Simulation summary

[MS2] cubic Mo-Ni-Cu-Al compound MoNiCuAl in F-43m, at the lattice parameters of TiNiCuAl: net spin moment = 0.3 μ_B/atom
[hybrid DFT (HSE06)] B2 CoHf (remark: not the ground state): net spin moment = 0.5 μ_B/atom
[r2SCAN+rVV10] rhombohedral gold chromium sulfide AuCrS2 in R-3m, (10-10) biaxial strain, ε = -2%: net spin moment = 0.0 μ_B/atom
[HSE12] orthorhombic Er-Co-Cu compound ErCoCu in Imma (remark: doubtful: it relaxed to a cell whose proportions differ from the given one's by over 8%): net spin moment = 1.4 μ_B/atom
[hybrid DFT (HSE06)] trigonal iron gallium germanide Fe2Ga2Ge in P-3m1 (remark: not the ground state): net spin moment = 1.0 μ_B/atom
[MGGAC] orthorhombic copper germanate, (001) biaxial strain, ε = +0.5% (remark: not the ground state): net spin moment = 0.2 μ_B/atom
[vdW-DF-cx] monoclinic Cr-Ir compound CrIr2 in C2/m: net spin moment = 0.0 μ_B/atom
[DFT (PBEsol)] tetragonal Sr-Co-Zn compound SrCoZn6 in P4/mmm: net spin moment = 0.1 μ_B/atom
[DFT (PBEsol)] monoclinic Ti-Cu-Pd-Al compound Ti2CuPdAl2 in C2/m, at the lattice parameters of Zr2CuPdAl2: net spin moment = 0.4 μ_B/atom
[DFT (PBEsol)] cubic Er-Cu-Zn compound ErCu4Zn in F-43m, at the lattice parameters of ScCu4Zn: net spin moment = 0.4 μ_B/atom
[MGGAC] hexagonal CeTeH in P6_3/mmc: net spin moment = 0.3 μ_B/atom
[r2SCAN+SOC] orthorhombic Fe-Ir compound FeIr3 in Fmmm: net spin moment = 0.9 μ_B/atom
[DFT (r2SCAN)] tetragonal BaSrCaRuO6 in I-4: net spin moment = 0.2 μ_B/atom
[hybrid DFT (HSE06)] tetragonal manganese gallate in I-4: net spin moment = 0.7 μ_B/atom
[hybrid DFT (HSE06)] tetragonal Ba2CrNbSO5 in I4mm (remark: not the ground state): net spin moment = 0.3 μ_B/atom
[DFT (PBEsol)] cubic Mn-Al compound Mn3Al in Fm-3m (remark: not the ground state): net spin moment = 0.5 μ_B/atom
[SOGGA11] Ba2SrRuO6 in I4/m (remark: not the ground state): net spin moment = 0.2 μ_B/atom
[DFT (r2SCAN)] monoclinic gadolinium pyrosilicate in C2/m, (100) biaxial strain, ε = +0.75%: net spin moment = 1.3 μ_B/atom
[r2SCAN+D3(BJ)+SOC] trigonal calcium magnesium vanadium iodide CaMgVI6 in P312: net spin moment = 0.3 μ_B/atom
[DFT (PBEsol)] rhombohedral calcium lanthanum vanadium oxide CaLa2VO6 in R-3: net spin moment = 0.1 μ_B/atom
[DD-RSH-CAM] tetragonal GdOH in P4/nmm: net spin moment = 2.3 μ_B/atom
[hybrid DFT (HSE06)] monoclinic calcium cadmium copper oxide Ca4CdCuO6 in C2/m: net spin moment = 0.1 μ_B/atom
[DFT (r2SCAN)] L12 CrNi3 in Pm-3m: net spin moment = 0.6 μ_B/atom
[MGGAC] tetragonal Fe-Pd-Cu compound FePdCu2 in P4mm: net spin moment = 0.8 μ_B/atom
[SCAN+rVV10] cubic Mn-Cu-In compound MnCu4In in F-43m, +3% uniaxial deformation along [110], cell otherwise fixed: net spin moment = 0.7 μ_B/atom
[DFT (r2SCAN)] L12 FePt3, +1.5% uniaxial deformation along [110] (remark: not the ground state): net spin moment = 1.2 μ_B/atom [measured: unstrained Fe0.25Pt0.75 (alloy, Fm-3m): saturation moment per atom = 0.94 μB (4.2 K, magnetization)]
[optB88-vdW] YCoSi in P4/nmm: net spin moment = 0.1 μ_B/atom
[HISS] tetragonal VGeO4 in I-4, -2% uniaxial deformation along [001]: net spin moment = 0.2 μ_B/atom
[r2SCAN-L] tetragonal AgCuAsO4 in I-4, shear strain of +4.5% between the [100] and [001] directions: net spin moment = 0.1 μ_B/atom
[PBEsol+SOC] rhombohedral Ti-Ga compound Ti3Ga2 in R-3m: net spin moment = 0.2 μ_B/atom
[hybrid DFT (HSE06)] FeCo2AlC in P4/mmm: net spin moment = 1.0 μ_B/atom
[vdW-DF-cx] trigonal zirconium niobium molybdenum sulfide ZrNb2MoS8 in P3m1: net spin moment = 0.0 μ_B/atom